Measurements on HfSiO4 (amorphous) find a band gap of 6.0 eV. HSE06 predicts that HfSiO4 (I41/amd) has a theoretical smallest direct gap of 7.63 eV and a theoretical fundamental gap including spin–orbit effects of 7.24 eV.

HSE06 predicts that BaGeN2 (Pbca, orthorhombic) has a theoretical smallest direct gap of 3.80 eV.

HSE06 predicts that MgAl(HAsO4)(AsO4)·2H2O (P2_1, monoclinic) has a theoretical smallest direct gap of 5.78 eV.

HSE06+D3 gives AlZn2O2N (Cmc2_1, orthorhombic) a theoretical smallest direct gap of 3.38 eV, a density of 5.09 g/cm³ and a decomposition energy (negative if stable) of 45 meV per atom.

HSE06 predicts that Be2PH (R-3m) has a theoretical smallest direct gap of 3.32 eV, a density of 1.73 g/cm³ and a decomposition energy (negative if stable) of 119 meV per atom.

HSE06 predicts that Li2MnN2 (P-3m1) has a theoretical smallest direct gap of 2.08 eV.

HSE06 predicts that CaGe4O9 (C2, monoclinic) has a theoretical smallest direct gap of 5.17 eV and a theoretical fundamental gap including spin–orbit effects of 5.17 eV.

r2SCAN gives VGaO4 (I-4, tetragonal) a theoretical smallest direct gap of 3.98 eV.

In experiments on SrSiN2 (P21/c), the band gap is 4.2 eV (powder, diffuse reflectance). HSE06 gives SrSiN2 (P2_1/c, monoclinic) a theoretical smallest direct gap of 4.37 eV, a density of 4.34 g/cm³ and a decomposition energy (negative if stable) of -86 meV per atom.

r2SCAN gives α-Li2O a theoretical smallest direct gap of 6.21 eV.

HSE06 gives BaCN2 (R-3c, rhombohedral) a theoretical smallest direct gap of 3.28 eV and a theoretical fundamental gap including spin–orbit effects of 3.29 eV.

When Ga1.5Al0.5O3 (alloy, monoclinic beta, C2/m) is measured, the band gap is 5.15 eV (film, XPS energy loss onset). HSE06 predicts that ordered Ga1.5Al0.5O3 (R-3, rhombohedral) has a theoretical smallest direct gap of 5.15 eV.

HSE06 gives KY(SeO4)2 (I-4) a theoretical smallest direct gap of 5.76 eV.

When YBO2Se (Cmc21) is measured, the band gap is 3.45 eV (optical). HSE06 gives YBO2Se (Cmc2_1, orthorhombic) a theoretical smallest direct gap of 3.85 eV, a theoretical fundamental gap including spin–orbit effects of 3.28 eV, a density of 3.59 g/cm³ and a decomposition energy (negative if stable) of -12 meV per atom.

HSE06 gives Ca3NCl3 (I4_132, cubic) a theoretical smallest direct gap of 3.78 eV.

HSE06+D3 predicts that pyroxene-type GaBiO3 has a theoretical smallest direct gap of 3.18 eV, a theoretical fundamental gap including spin–orbit effects of 2.94 eV, a density of 8.03 g/cm³ and a decomposition energy (negative if stable) of 13 meV per atom.

HSE06 predicts that NaCsS3 (Cmc2_1, orthorhombic) has a theoretical smallest direct gap of 2.58 eV and a theoretical fundamental gap including spin–orbit effects of 2.52 eV.

r2SCANh gives Er3Cu3Sb4 (I-43d) (remark: 4f levels left out) a theoretical smallest direct gap of 0.83 eV and a theoretical fundamental gap including spin–orbit effects of 0.68 eV.

HSEsol predicts that Sn2Te2Se (Pnma) has a theoretical smallest direct gap of 0.27 eV, a density of 6.47 g/cm³ and a decomposition energy (negative if stable) of 42 meV per atom.

HSE06 gives In2PbO5 (Pnma, orthorhombic) a theoretical smallest direct gap of 1.59 eV, a theoretical fundamental gap including spin–orbit effects of 1.58 eV, a density of 7.98 g/cm³ and a decomposition energy (negative if stable) of 99 meV per atom.

Measurements on Mg2GeO4 (Pnma) find a density of 4.018 g/cm³ (olivine, 298 K). Measurements on Mg2GeO4 (spinel, Fd-3m) find an optical gap of 5.1 eV (film, spectroscopic ellipsometry). HSE06 predicts that Mg2GeO4 (Pnma, orthorhombic) has a theoretical smallest direct gap of 5.50 eV, a density of 4.03 g/cm³ and a decomposition energy (negative if stable) of 12 meV per atom.

HSE06 predicts that In2GeTe (I-42d, tetragonal) has a theoretical smallest direct gap of 0.39 eV, a density of 5.45 g/cm³ and a decomposition energy (negative if stable) of 10 meV per atom.

HSE06 gives Ga2TeSe2 (I4_1md, tetragonal) a theoretical smallest direct gap of 2.66 eV and a theoretical fundamental gap including spin–orbit effects of 2.33 eV.

HSE06 gives Ga3Fe2Y3O12 garnet a theoretical smallest direct gap of 4.06 eV and a theoretical fundamental gap including spin–orbit effects of 4.06 eV.